{"formula": "NaGeSb", "sg": "P63mc", "xc": "GGA-PBEsol", "calculated VBM–CBM gap [eV]": 0.0}
{"formula": "BaSn5", "sg": "P6/mmm", "measured": "band gap = 0 eV (a metal, no gap)", "xc": "HISS", "calculated VBM–CBM gap [eV]": 0.0}